C6H6O8N4F4 (P21/c): theory against experiment

Volume. Calculations give 9.77 Å³/atom with r2SCAN+rVV10. Measurements give 10.50 Å³/atom (293 K, diffraction).